Computed values

FeMn₃B₂ (Fmm2, #42); r2SCAN meta-GGA; atomic volume 8.5 Å³ per atom
SrZnGa₂Sn (Imm2, #44); r2SCAN meta-GGA; atomic volume 22.7 Å³ per atom
InAl₃P₂Sb₂ (Cm, #8), biaxially strained by +2% in the (001) plane; vdW-DF3-opt2; calculated electronic band gap 0.93 eV
WC-type MoC, biaxially strained by -1% in the (0001) plane; PET-OMAD-S (machine-learned potential) (remark: without LO-TO splitting); maximum zone-center phonon frequency (no LO-TO splitting) 599 cm⁻¹
Pt3TeSSe4 (P3m1), +2% biaxial strain in the (0001) plane, other dimensions held; r2SCAN+D3(BJ) (remark: without LO-TO splitting); maximum zone-center phonon frequency (no LO-TO splitting) 288 cm⁻¹
BaMn₂PbGe (Cmcm, #63); DFT (PBEsol) (remark: not the ground state); calculated electronic band gap 0.00 eV
laitakarite (Bi4Se3) (R-3m), -3% uniaxial strain along [1-100]; SCAN+rVV10; atomic volume 29.9 Å³ per atom [experiment: unstrained Bi4Se3 (R-3m): volume 30.08 Å³/atom (diffraction)]
HfZrTi₂S₈ (P3m1, #156), -3% strain applied along the [11-20] axis; MACE-MPA-0+D3(BJ) (machine-learned potential); atomic volume 20.1 Å³ per atom
TaSe₂ (P-6m2, #187); r2SCAN+D3(BJ); lowest zone-center optical phonon frequency (negative if imaginary) 14.58 cm⁻¹
TaMo (C2/m, #12); DFT (PBEsol); e-ph coupling constant 0.301; mean free path l_e of conduction electrons at 300 K 12.30 nm
TiZr₂S₆ (C2/m, #12); DFT-LDA (remark: doubtful: it includes the strain energy of another functional's geometry); formation energy per atom -1.58 eV per atom
MgZnNa₂F₆ (Fm-3m, #225); HSE06 hybrid DFT (remark: doubtful); harmonic average of the effective mass of holes over crystal directions 4.472 m_e